Calculated properties

When cubic Mg2SnSe4 in Fd-3m (biaxially strained by +0.8% in the (001) plane) is calculated with HSE, the volume is 24.8 Å³ per atom.
When tetragonal Zn2TiO4 in I4/mmm is calculated with r²SCAN, the volume is 11.1 Å³ per atom. Experimentally, Zn2TiO4 (P4322) has a volume of 10.81 Å³/atom (diffraction).
When monoclinic V2InO6 in C2/m is calculated with r²SCAN, the volume is 11.4 Å³ per atom.
When orthorhombic CuGaSe2 in Ibam is calculated with HSE06+D3, the volume is 22.1 Å³ per atom. In the lab, CuGaSe2 (I-42d) shows a volume of 21.76 Å³/atom (293 K, diffraction).
We ran r²SCAN on tetragonal Zr2WC2 in P4/mbm and found that its volume is 13.0 Å³ per atom.
We ran r²SCAN on orthorhombic Be2Zn2STe3 in Pmm2 (at a pressure of 1.5 GPa) and found that its volume is 22.7 Å³ per atom.
We ran r²SCAN on monoclinic HgPbMg2Te4 in C2/m and found that its volume is 29.1 Å³ per atom.
When Ti3CoS6 in R3 (R3 order with 45% unlike pairs) is calculated with GGA-PBEsol, the volume is 16.2 Å³ per atom.
When cubic SrVF6 in Fm-3m is calculated with r²SCAN, the volume is 19.2 Å³ per atom.
We ran GGA-PBEsol on HfTi2Fe3Co3Ga3 in Imm2 and found that its volume is 12.2 Å³ per atom.
When tetragonal TiMoCo6 in P4/mmm (P4/mmm chemical order, 33% hetero-pairs) is calculated with GGA-PBEsol, the volume is 11.0 Å³ per atom.
We ran SevenNet-0 (machine-learned potential) on MgZnO2 in R-3m and found that its volume is 9.9 Å³ per atom.